{"formula": "Mo2S6W", "sg": "Cm", "case": "substitutional Fe on the Mo site (site 2 of 2), 1 out of 6", "xc": "PBE+D3(BJ)", "largest atomic spin magnetic moment [μ_B]": 1.077}
{"formula": "CsVBr3", "sg": "P63/mmc", "xc": "PBE", "remark": "not the ground state", "largest atomic spin magnetic moment [μ_B]": 2.894, "observed": "ordered moment = 1.8 μB (CsNiCl3 type, for V, extrapolated to 0 K, neutron diffraction)"}
{"formula": "TiFeI6", "sg": "R3", "case": "sheet, 2 layers", "xc": "LDA", "largest atomic spin magnetic moment [μ_B]": 3.348}
{"formula": "ScLaBiFeO6", "sg": "R3", "xc": "LDA", "remark": "not the ground state", "largest atomic spin magnetic moment [μ_B]": 4.067}
{"formula": "TiCrCl6", "case": "sheet", "xc": "PBEsol", "largest atomic spin magnetic moment [μ_B]": 2.796}
{"formula": "Cl6CrV", "case": "two-dimensional crystal", "xc": "HSE06", "largest atomic spin magnetic moment [μ_B]": 3.001}
{"formula": "chromium silicon telluride", "case": "two-dimensional crystal", "xc": "HSE06", "largest atomic spin magnetic moment [μ_B]": 3.446}
{"formula": "GeSi3", "sg": "R3m", "case": "neutral Ge vacancy, +1.5% biaxial strain in the (0001) plane (cubic {111}), 28-atom supercell", "xc": "r²SCAN", "largest atomic spin magnetic moment [μ_B]": 0.153}
{"formula": "ilmenite NiTiO3", "sg": "R-3", "xc": "r²SCAN0", "largest atomic spin magnetic moment [μ_B]": 1.761, "observed": "ordered moment = 2.2 μB (trigonal, for Ni, 4.2 K)"}
{"formula": "ramsdellite MnO2", "sg": "Pnma", "xc": "PBE+U", "remark": "not the ground state", "largest atomic spin magnetic moment [μ_B]": 3.069, "observed": "MnO2 (rutile, P42/mnm): ordered moment = 2.34 μB (for Mn, neutron scattering)"}
{"formula": "huntite-type B4Fe3O12Y", "sg": "R32", "case": "substitutional N on the O site (site 3 of 3), 4.17% N substitution", "xc": "PBE", "remark": "not the ground state", "largest atomic spin magnetic moment [μ_B]": 4.058}
{"formula": "Ba2FeNbO6", "sg": "Amm2", "xc": "HSE03", "remark": "not the ground state", "largest atomic spin magnetic moment [μ_B]": 4.039}
{"formula": "cubic barium fluoride", "sg": "Fm-3m", "case": "neutral Ba vacancy, 24-atom supercell", "xc": "PBEsol", "largest atomic spin magnetic moment [μ_B]": 0.146}
{"formula": "double perovskite CoO6ReSr2", "case": "(100) face, t_film = 8.4 Å", "xc": "PBE+U", "remark": "not the ground state; doubtful", "largest atomic spin magnetic moment [μ_B]": 2.617}
{"formula": "lithium manganese(III) oxide", "sg": "P2/c", "xc": "PBE", "largest atomic spin magnetic moment [μ_B]": 3.444, "observed": "LiMnO2 (Pmmn): ordered moment = 3.69 μB (for Mn, 11 K, neutron powder diffraction)"}
{"formula": "scandium aluminate perovskite", "case": "substitutional As on the O site (site 1 of 2), 4.17% As substitution", "xc": "PBE", "largest atomic spin magnetic moment [μ_B]": 0.302}